Computed values

According to DFT (LDA), an isolated sheet of GeSSe has a unit-cell parameter a of 3.446 angstrom, a mean distance to the closest neighbouring atom of 2.446 angstrom, a thickness excluding van der Waals radii of 2.896 angstrom and an average bond length from Se to its 3 closest atoms of 2.510 angstrom.

According to DFT-PBE, a (010)-oriented BaNCSCl surface [P2_1/m, No. 11] (9.2 Å thick) has a CBM depth below vacuum of 1.54 eV.

At the HSE06@PBE level, the (11-20) surface of Li4CdP2 [R-3m] (4.4 Å film) shows a CBM depth below vacuum of 2.29 eV.

According to rigid-ion Morse (force field), the (110) surface of thortveitite (Sc2Si2O7) [C2/m] (15.4 Å film) has a γ_surf of 1.17 J m⁻².

According to optB88-vdW, SnGe [F-43m] (remark: doubtful) has a near-Fermi-level density of states (DOS, window half-width ≈ 0.2 eV) of 0.054 states/eV per atom.

At the optB88-vdW level, ordered Hf0.25Ti0.75Si2 [C222, No. 21] shows a near-Fermi-level density of states (DOS, window half-width ≈ 0.4 eV) of 0.352 states/eV per atom.

According to DFT-PBEsol, a (010)-oriented ordered Sc0.6In0.4N surface [Immm, No. 71] (4.6 Å thick) has a mean distance to the closest neighbouring atom of 2.178 angstrom, a slab thickness d between the centres of the outermost atoms of 2.383 angstrom and a shortest interatomic distance of 2.089 angstrom.

At the DFT-PBEsol level, a (100)-oriented ordered Ge0.5Si0.5O2 surface [P-42_1m, No. 113] (8.6 Å thick) shows a CBM depth below vacuum of 5.45 eV.

According to MACE-MPA-0+D3(BJ) (machine-learned potential), a neutral In vacancy (site 3 of 4) in In4Ga3As7 [Cm] (42-atom cell, from the pure elements) has a formation energy E_f of 2.02 eV.

According to DFT-PBE, the (010) surface of CoCuSi2 [Pmn21] (10.4 Å film) has a γ_surf of 1.69 J m⁻².

According to DFT-PBEsol, PdAg2 [C2/m, No. 12] has a near-Fermi-level density of states (DOS, window half-width ≈ 0.2 eV) of 0.318 states/eV per atom.

At the DFT-PBEsol level, a (110)-oriented CoCu3 surface [P4/mmm, No. 123] (5.2 Å thick) shows a spin polarisation near the Fermi level of -54.24 % and a largest on-site spin moment of 1.755 Bohr magnetons.

At the DFT-PBE level, a (10-10)-oriented ordered Sn0.5Si0.5C surface [P6_3mc, No. 186] (5.8 Å thick) shows an IP of 4.67 eV.

According to SevenNet-l3i5 (machine-learned potential), a (11-20)-oriented hcp Cu surface (3.8 Å thick) has a γ_surf of 1.59 J m⁻². In the lab, Cu (Fm-3m) shows a mean surface energy of 1.65 J/m².

At the MACE-MPA-0 (machine-learned potential) level, an isolated sheet of VSnSeS3 (remark: doubtful: the cell and its end members may not have kept one structure) shows an E_mix (reference: VSnSe4 and VSnS4 sheets of the same type) of -10.93 meV/atom.

According to DFT-r2SCAN, rock-salt TiC [Fm-3m] has a cell volume per atom of 10.1 Å³/atom. Measurements on it find a volume of 10.13 Å³/atom (diffraction).

According to WC, chalcopyrite AgInTe2 has a bulk modulus K of 44 GPa. Experiment gives it a bulk modulus of 29.6 GPa (chalcopyrite).

According to PBE+D3(BJ), Lu on the Hf site (Lu_Hf) in 1T-HfTe2 [P-3m1, No. 164] (25% Lu doping) has a near-Fermi-level density of states (DOS, window half-width ≈ 0.4 eV) of 0.261 states/eV per atom.

At the DFT-PBEsol level, Al3GaN4 [P3m1] shows a calculated band-gap energy of 3.30 eV. In the lab, Al0.75Ga0.25N (alloy, wurtzite, P63mc) shows a band gap of 5.25 eV (film, 300 K, deep-UV photoluminescence).

According to SevenNet-l3i5+D3(BJ) (machine-learned potential), RbAlHf2S5O [Amm2, No. 38] has a Hill shear modulus of 33.54 GPa, a Hill Young's modulus EH of 87.35 GPa, a maximum phonon frequency at Γ (simulation cell) of 617.0 1/cm, a ν (Hill average) of 0.302, a longitudinal sound speed in the polycrystalline material of 4.993 km/s and an isotropic aggregate VS of 2.658 km/s.

At the DFT (LDA) level, a (10-10)-oriented AuAgSn2 surface [P-3m1, No. 164] (3.7 Å thick) shows a near-Fermi-level density of states (DOS, window half-width ≈ 0.2 eV) of 0.491 states/eV per atom.

According to DFT-PBE, Fe2CoNi [P4/mmm, No. 123] has a ΔHf of 0.01 eV/atom.

According to WC, B6P5N [Cm, No. 8] has a calculated max. energy gap near EF of 1.185 eV and a calculated ε(lowest unoccupied) − ε(highest occupied) of 1.185 eV.

At the DFT-PBE level, In substituting for Ga in GaAl2N3 [Cmc21] (1 in 4) shows a substitution energy E_sub of 1.70 eV.

According to WC, Li8Se3S [Pm-3m] has a cell volume per atom of 17.4 Å³/atom.

At the r2SCAN+D3(BJ) level, a sheet of BiSbTe3 [R3m] (1 layer) shows an energy of cleavage of 0.33 J m⁻².

According to r2SCAN+D3(BJ), a (11-20)-oriented Al2CS surface [R3m, No. 160] (6.9 Å thick) (remark: doubtful: it includes the strain energy of another functional's geometry) has a γ_surf of 1.46 J m⁻².

At the DFT-PBEsol level, Sb on the Ge site (Sb_Ge) in Sn2GeSiO8 [Cmmm, No. 65] (substituted fraction x = 1/4) shows a substitution energy E_sub of 1.79 eV.

According to PET-MAD-S 1.6 (machine-learned potential), Cd8Se3STe4 [P3m1, No. 156] has a Hill shear modulus of 12.71 GPa, a Hill Young's modulus EH of 34.69 GPa, a c11 of 60.43 GPa, a c12 of 34.99 GPa, a c13 of 30.39 GPa and a c33 of 71.80 GPa.

According to DFT-PBE, Fe4N [Pm-3m] has a near-Fermi-level density of states (DOS, window half-width ≈ 0.4 eV) of 0.990 states/eV per atom, a spin polarisation near the Fermi level of -39.67 % and a largest on-site spin moment of 2.913 Bohr magnetons. In experiments on Fe4N (Pm-3m), the ordered moment is 2.01 μB (γ', for Fe, Fe(II) face-centre site, neutron or hyperfine field).

At the r2SCAN+D3(BJ) level, a neutral vacant S site (Va_S) (next to 2 Mo and 1 Ti) in TiMo2TaS8 [Pmm2, No. 25] (supercell size: 24 atoms) shows a near-Fermi-level density of states (DOS, window half-width ≈ 0.4 eV) of 0.391 states/eV per atom.

At the DFT-PBEsol level, Pt3Cd [Pm-3m] shows a ΔHf of -0.16 eV/atom.